Cu4BP (P4/mmm) by LDA -> mean atomic volume 11 A^3/atom
SrLaAgGe (F-43m) by HSE06 -> mean atomic volume 28 A^3/atom
YGa4AlAs6 (P3m1) by MACE-MPA-0 (machine-learned potential) -> mean atomic volume 25 A^3/atom
Hf2TiRh (P4/mmm) by PBEsol -> mean atomic volume 18 A^3/atom
Y2Ni2Te (P-6m2), +2% (0001) biaxial strain by HSE06 -> mean atomic volume 23 A^3/atom
TaCu2In (Fm-3m), +3% (110) biaxial strain by HSE06 -> mean atomic volume 16 A^3/atom
Ca2La4CoNi3 (Cm) by PBEsol -> mean atomic volume 25 A^3/atom
B4AlSb3As2 (Imm2), [001] axis strained uniaxially by +2.25% by PET-MAD-S 1.6 (machine-learned potential) -> mean atomic volume 18 A^3/atom
double perovskite Ba2ScSbO6 by r2SCAN -> mean atomic volume 14 A^3/atom
K2AuAgS2 (C2/m) by SevenNet-l3i5 (machine-learned potential) -> mean atomic volume 33 A^3/atom
MgZn2O3 (I-4m2), -2% (001) biaxial strain by MS1 -> mean atomic volume 12 A^3/atom
MgSe (magnesium selenide) (P4/nmm) by LDA -> mean atomic volume 22 A^3/atom
Au2CuSbSe4 (I-42m) by PBEsol -> mean atomic volume 25 A^3/atom
ordered In0.75Al0.25As (Amm2) by r2SCAN -> mean atomic volume 27 A^3/atom
BiF3 (bismuth trifluoride) (Cmcm) by BEEF-vdW -> mean atomic volume 15 A^3/atom [experiment: BiF3 (Fm-3m): volume 12.09 Å³/atom (295 K, diffraction)]
BN (boron nitride) (Fmm2), at a pressure of 2 GPa by rev-vdW-DF2 -> mean atomic volume 9 A^3/atom [experiment: BN (F-43m) at ambient pressure: volume 5.91 Å³/atom (diffraction)]